DFT results

CoPtSi (space group F-43m, no. 216) | HSE | computed band-gap energy 0.0 eV
Ti3Se4 (space group C2/m) | HISS | computed band-gap energy 0.0 eV [experimental value: band gap 0 eV (metallic, no gap)]
NbNiTe5 (space group Cmcm, no. 63), sheet, 2-layer-thick film | r²SCAN | computed band-gap energy 0.0 eV
AsBaPd, (11-20) film, ~9 Å thick, outermost Pd replaced by Pt | GGA-PBEsol | computed band-gap energy 0.0 eV
BaO2Zn(110) slab (space group Pna21, no. 33), film thickness 9.6 Å | optB88-vdW | computed band-gap energy 1.3 eV
double perovskite Ca2FeO6Os(010) slab, film thickness 8.3 Å | HSE (remark: doubtful) | computed band-gap energy 1.1 eV [experimental value: bulk Ca2FeO6Os (P21/c): band gap 1.2 eV]
Te4Zr5(001) slab (space group I4/m, no. 87), film thickness 7.6 Å | HISS | computed band-gap energy 0.0 eV
MgCdHg3Te5 (space group Imm2) | GGA-PBEsol | computed band-gap energy 0.0 eV
Au5Ag2In3 (space group C2/c), (001) surface, 7.7 Å film | GGA-PBEsol | computed band-gap energy 0.0 eV
ordered Hg0.4Zn0.6S0.8Te0.2 (space group Cm, no. 8) | HSE | computed band-gap energy 0.4 eV
BiZr(110) slab (space group P4/nmm, no. 129), film thickness 11.2 Å | r²SCAN | computed band-gap energy 0.0 eV
BiInS3(001) slab (space group Pnma, no. 62), film thickness 6.5 Å | HSE | computed band-gap energy 2.7 eV [experimental value: BiInS3 (Pnma): band gap 1.3 eV (film, 500 nm, optical absorption)]